When the (11-20) facet of In$_2$AlPAs$_2$ in P3m1, No. 156 (slab thickness = 4.2 Å) is calculated with revPBE, the CBM depth below vacuum is 3.5 eV.
We ran PBEsol on a tungsten-for-titanium substitution in D019 Ti$_3$Ga (on 1 of 18 sublattice sites) and found that its substitution energy is 0.5 eV.
We ran PBEsol on baddeleyite-type NbNO and found that its mass density is 6.455 g cm⁻³, its average distance from each atom to its closest neighbor is 2.004 angstrom, its a is 4.952 angstrom, its length of lattice vector b is 5.017 angstrom, its lattice parameter c is 5.168 angstrom and its β (conventional cell) is 99.95 deg. In the lab, it shows a = 4.97, b = 5.033, c = 5.193 Å (298 K, X-ray diffraction, on the paper's own axes).
We ran PBE+D3(BJ) on ZrPbPBr in Pmn2$_1$, No. 31 and found that its D(E) averaged from about 0.2 eV below to about 0.2 eV above E$_F$ is 0.425 states/eV per atom.
We ran PBEsol on a gallium-for-germanium substitution (site 3 of 5) in ordered Ge$_{0.3125}$Si$_{0.6875}$ in Pm, No. 6 (on 1 of 10 sublattice sites) and found that its substitution energy is 0.4 eV.
We ran PBEsol on the (010) facet of GeSi$_2$ in C2/m, No. 12 (7.8 Å slab, dangling bonds saturated with H) and found that its CBM depth below vacuum is 3.5 eV.
We ran PW91 on the (11-20) facet of CdHgZnSe$_3$ in P3m1, No. 156 (slab thickness = 4.2 Å) (remark: doubtful: it includes the strain energy of another functional's geometry) and found that its E$_{surf}$ is 0.2 J/m².
When the (11-20) surface of InAlSb2 in P3m1 (4.5 Å film) is calculated with HSE06@PBE, the CBM depth below vacuum is 3.5 eV.
When the (010) facet of marcasite-type osmium diphosphide (slab thickness = 8.8 Å) is calculated with PET-OMAD-S (machine-learned potential), the E$_{surf}$ is 2.0 J/m².
We ran PBE on a zinc-for-aluminum substitution in ordered In$_{0.25}$Ga$_{0.25}$Al$_{0.5}$N in P-42m, No. 111 (doped with 6.25% zinc) (remark: doubtful: the moment doesn't fit the electron count, so bands are partly filled on this k-mesh) and found that its calculated widest DOS gap near the Fermi level E$_F$ is 1.579 eV and its calculated ε(lowest unoccupied) − ε(highest occupied) is 0.000 eV.
We ran vdW-DF-cx on a sheet of PdPtSe2S2 in P-1 (2 layers) and found that its CBM depth below vacuum is 4.4 eV.
When the (11-20) facet of PdAg$_3$ in P-6m2, No. 187 (slab thickness = 7.1 Å) is calculated with PBE (remark: doubtful: it includes the strain energy of another functional's geometry), the E$_{surf}$ is 1.1 J/m².